First-principles data

At the DFT (PBEsol) level, a (1 0 0) slab of O₄TiV [Cmmm, #65] (6.4 Å thick layer) shows a maximum site-projected spin moment of 0.920 μ_B.
According to DFT (PBE), CsKMnH6 [F-43m] has a maximum site-projected spin moment of 2.334 μ_B.
At the r2SCAN meta-GGA level, layered Li₂MnO₃ shows a maximum site-projected spin moment of 2.473 μ_B. When it is measured, the ordered moment is 2.296 μB (single crystal, for Mn, 10 K, single-crystal neutron diffraction).
At the r2SCAN meta-GGA level, the (11-20) surface of CuCrS2 [R3m] (5.2 Å film) shows a maximum site-projected spin moment of 3.270 μ_B.
At the HSEsol level, ClHf₈S₁₁Se₄ [P3m1, #156] (remark: doubtful) shows a maximum site-projected spin moment of 0.045 μ_B.
According to DFT-LDA, Sr6MgCdIr2O12 [R32] has a maximum site-projected spin moment of 0.338 μ_B and an E_mix (ref. Sr₃CdIrO₆ and Sr₃MgIrO₆, both R3̄c) of 2.794 meV per atom.
According to DFT-LDA, Br₄Cl₄Li₆V [I4/mmm, #139] has a maximum site-projected spin moment of 2.544 μ_B.
According to rev-vdW-DF2, PbNiI4 [C2/m] has a maximum site-projected spin moment of 1.238 μ_B.
At the DFT (PBE) level, MnO2 [P42nm] shows a maximum site-projected spin moment of 2.511 μ_B. Experimentally, MnO2 (P42/mnm) has an ordered moment of 2.34 μB (for Mn).
According to HSE06 hybrid DFT, MoTe₄V [P6̄m2, #187] has a maximum site-projected spin moment of 1.441 μ_B.
At the DFT (PBEsol) level, neutral V_Ta in N₃NbTa₂ [R32, #155] (supercell of 24 atoms) shows a maximum site-projected spin moment of 0.111 μ_B.
According to HSEsol, an isolated sheet of NiO₃P [C2/m, #12] (2 monolayers) (remark: not the ground state) has a maximum site-projected spin moment of 1.715 μ_B.